Simulation summary

AlGaN₂ (P3m1, trigonal)
functional: PBE0@PBE
calculated band gap: 4.89 eV

TiBaN₂ (I4̄2d, tetragonal)
functional: GLLB-SC
calculated band gap: 3.47 eV

TiAg₂BeSe₄ (I4̄, tetragonal), 2 GPa
functional: TPSS
calculated band gap: 1.08 eV

SnCu₃Ca₂ (R3̄m, rhombohedral)
functional: vdW-DF3-opt1
calculated band gap: 0.00 eV

AlPS₂Se₂ (P1, triclinic)
functional: LDA (VWN)
calculated band gap: 1.63 eV

Al₃In₃Sb₂As₄ (P3m1, trigonal), -2% biaxial strain parallel to (112̄0)
functional: HSE06 hybrid DFT
calculated band gap: 0.91 eV

Bi4Te3S3 (Pmn21)
functional: DD-r2SCANH
calculated band gap: 1.21 eV
experimental value: Bi2Te1.5S1.5 (alloy, R-3m): band gap 0.2 eV (ARPES at 10-80 K)

Mg₂K₂AsP (P4mm, tetragonal), superlattice with a 1 + 1 repeat
functional: HSE06 hybrid DFT
calculated band gap: 2.22 eV

PtNiSc₂Sb₂ (P4̄m2, tetragonal)
functional: WC
remark: doubtful: the gap is so narrow that the bands may be crossed or inverted
calculated band gap: 0.03 eV

SrAl4S7 (C2/c), -1% uniaxial strain along [010]
functional: DD-RSH-CAM
calculated band gap: 4.78 eV

RuNbZrN₃ (P6₃22, hexagonal)
functional: HSE06 hybrid DFT
calculated band gap: 0.00 eV

NiLaSi (Fdd2, orthorhombic)
functional: r2SCAN+rVV10
calculated band gap: 0.00 eV
experimental value: NiLaSi (I41md): band gap 0 eV (a metal, no gap)

Ni₂PdSc₃ (P4/mmm, tetragonal)
functional: DFT (PBEsol)
calculated band gap: 0.00 eV

PbSrN₂ (I4̄2d, tetragonal)
functional: DD-PBE0
calculated band gap: 1.13 eV

NbTaSiC₃ (P3m1, trigonal)
functional: r2SCAN meta-GGA
calculated band gap: 0.00 eV

In₂Fr₂I₃Br (Pm, monoclinic)
functional: DD-r2SCANH
calculated band gap: 3.69 eV

ZnCd₃S₃Te (Pm, monoclinic), -0.5% biaxial strain parallel to (010)
functional: HSE06 hybrid DFT
calculated band gap: 1.75 eV

RbBTiO₄ (F4̄3m, cubic)
functional: HSE06 hybrid DFT
calculated band gap: 5.69 eV

Si₃Al₅ (Cmmm, orthorhombic)
functional: HSE06 hybrid DFT
calculated band gap: 0.00 eV

VY₂AsO₈ (I4̄m2, tetragonal)
functional: DD-RSH-CAM
calculated band gap: 6.74 eV

In₂MgSe₄ (I4̄, tetragonal)
functional: HSE06 hybrid DFT
calculated band gap: 2.30 eV

cubic Pt₃Zr, +1.5% biaxial strain parallel to (001)
functional: r2SCAN meta-GGA
calculated band gap: 0.00 eV

TaW₃ (Pmm2, orthorhombic)
functional: HSE06 hybrid DFT
calculated band gap: 0.00 eV

Al₂InP₃ (P3m1, trigonal), -0.5% biaxial strain parallel to (0001)
functional: MVS
calculated band gap: 1.77 eV